| Crystal | Space group | System | Functional | Volume [Å³ per atom] | experiment |
|---|---|---|---|---|---|
| MgCo2O3 | P3m1 | - | DFT-PBEsol | 11.3 | - |
| TiSi3O8 | Cmmm | - | PET-OMat-S (machine-learned potential) | 8.7 | - |
| Ba2ZrPbO6 | P4/mmm | - | DFT-r2SCAN | 15.3 | - |
| PbTiS3 | Pm-3m | at 6 GPa | revPBE | 20.9 | - |
| ordered In0.25Ga0.75Se0.5S0.5 | P3m1 | -1.5% uniaxial strain along [1-100] | PBE+D3(BJ) | 24.0 | - |
| ordered Cd0.8Hg0.2Te | Imm2 | - | DFT-r2SCAN | 35.3 | - |
| ZrGe (zirconium monogermanide) | Fm-3m | - | DFT-PBEsol | 20.0 | - |
| ordered InSbSe1.5Te1.5 | Imm2 | -2% uniaxial strain along [001] | PET-MAD-S 1.6 (machine-learned potential) | 28.3 | - |
| Pb3C2Ge | Cmc2_1 | at 4 GPa | DFT-PBEsol | 20.6 | - |
| CsAuSe | Cmcm | - | DFT-PBE | 40.3 | volume 35.34 Å³/atom (diffraction) |
| CsKH6PbO6 | R3 | - | SevenNet-0 (machine-learned potential) | 12.6 | - |
| ordered Ge0.25Si0.75O2 | P3 | -1.6% uniaxial strain along [0001] | MACE-MPA-0 (machine-learned potential) | 16.7 | - |